{"formula": "WP2", "sg": "Immm", "xc": "PBEsol", "volume [Å³ per atom]": 14.7, "experiment": "WP2 (Cmc21): volume = 14.64 Å³/atom (diffraction)"}
{"formula": "AgBSnO4", "sg": "I-4", "xc": "PBEsol", "volume [Å³ per atom]": 13.2}